DFT results

Task: estimate the r2SCAN meta-GGA result for In2AlAs2Sb in #156 (at 3 GPa).
Answer: dilatation ΔV/V -4.788 %

Task: estimate the r2SCAN+rVV10 result for CuO in #64.
Answer: V/N 10.0 Å³ per atom
As measured, CuO (C2/c) has a volume of 9.85 Å³/atom (diffraction).

Q: What does DFT (PBE) give for Ni3Fe in #139 (uniaxially strained by +1.5% along [110], zero transverse strain)?
A: The average DOS within approximately ±0.2 eV of the Fermi level is 1.028 states/eV per atom, the average band velocity magnitude at EF is 2.355 10⁵ m/s, the electron spin polarization in an energy window around EF is -68.67 %, the maximum site-projected spin moment is 2.845 Bohr magnetons, the strain-induced change in total energy is 2.381 meV/atom and the uniaxial normal stress (compression negative) is 4.774 GPa.
When unstrained Ni3Fe (Cu3Au type, Pm-3m) is measured, the ordered moment is 2.97 μB (for Fe, ordered, neutron diffraction).

Q: What does r2SCAN meta-GGA give for inverse Heusler Ti2CoSi (+1% biaxial strain parallel to (001))?
A: The total magnetic moment per atom is 0.75 μB/atom.